First-principles data

HSEsol predicts that the ordered Sn0.25Si0.75(11-20) surface (R3m, No. 160) (d_slab = 10.2 Å, hydrogen termination) has a calculated E_gap of 1.54 eV.
DFT (PBE) predicts that Lu2TaNbO8 (I-4m2) has a calculated E_gap of 4.20 eV.
mBJ predicts that Sc3AlIn2N6 (C2/m) has a calculated E_gap of 2.57 eV.
PBE+D3(BJ) predicts that a freestanding sheet of ordered InSe0.75S0.25 (Cm, No. 8) (1 monolayer) has a calculated E_gap of 1.67 eV.
optB86b-vdW predicts that the CrCo2Al(110) surface (Fm-3m, No. 225) (thickness t = 8.0 Å) (remark: doubtful) has a calculated E_gap of 0.00 eV. Experimentally, bulk CrCo2Al (L2_1, Fm-3m) has a band gap of 0 eV (metallic, no gap).
HSE06@PBE gives the (10-10) surface of Li2HCl (R-3m) (6.7 Å film) a calculated E_gap of 3.97 eV.
DFT (LDA) gives the (010) surface of K2AgTaS4 (Fddd) (16.9 Å film) a calculated E_gap of 1.74 eV.
DFT (LDA) gives a freestanding sheet of ε-indium(II) selenide (1 monolayer) a calculated E_gap of 1.47 eV. Experiment gives InSe (P-6m2) an optical gap of 1.9 eV (film, 2 layers, 300 K, photoluminescence).
GFN1-xTB (tight binding) gives a freestanding sheet of ordered Mo0.5W0.5S2 a calculated E_gap of 1.69 eV.
DFT (r2SCAN) gives the L10 CuNi(110) surface (thickness t = 15.7 Å) a calculated E_gap of 0.00 eV.
DFT (r2SCAN) predicts that the (010) surface of HfZr2CN2 (Immm) (9.2 Å film) has a calculated E_gap of 0.00 eV.
HSE06@PBE predicts that the Ga3P2As(010) surface (Imm2, No. 44) (thickness t = 5.9 Å) has a calculated E_gap of 0.87 eV.
DFT (PBEsol) predicts that the NbW2(10-10) surface (P-3m1, No. 164) (thickness t = 11.7 Å) has a calculated E_gap of 0.00 eV.
DFT (PBEsol) predicts that Sn4Ge10SiC (Pm, No. 6) has a calculated E_gap of 0.00 eV.
RPBE+D3 gives a freestanding sheet of gallium monosulfide (P63mc, No. 186) (3-layer stack) a calculated E_gap of 1.97 eV. Measurements on GaS (hexagonal layered, P63/mmc) find an optical gap of 3.02 eV (few layers, film, 2 layers, UV-visible absorption spectroscopy).
r2SCAN+rVV10 gives W4Te3SSe4 (Pm, No. 6) a calculated E_gap of 0.98 eV.
DFT (PBEsol) predicts that Fe4AlGaO8 (F-43m, No. 216) has a calculated E_gap of 0.00 eV.
DFT (PBE) gives InGaSTe (Pmn21, No. 31) (remark: doubtful) a calculated E_gap of 0.69 eV.
DFT (PBEsol) predicts that the ordered Ga0.4Al0.6As(11-20) surface (Cm, No. 8) (thickness t = 6.0 Å) has a calculated E_gap of 0.19 eV.
HSE06@PBE gives a sheet of Bi2Sb2SeTe5 (Pm) (1 layer) a calculated E_gap of 1.21 eV.
DFT (PBE) predicts that the PdZnAl4(100) surface (I422, No. 97) (thickness t = 6.2 Å) has a calculated E_gap of 0.00 eV.
hybrid DFT (HSE06) predicts that the ordered Sc0.5Al0.5N(010) surface (Pna21, No. 33) (thickness t = 3.4 Å) has a calculated E_gap of 3.03 eV.
optB88-vdW predicts that the (100) surface of Ga3As2Sb (Imm2) (8.2 Å film) has a calculated E_gap of 0.87 eV.
rSCAN gives potassium niobium oxide (Pm-3m, No. 221) a calculated E_gap of 1.87 eV.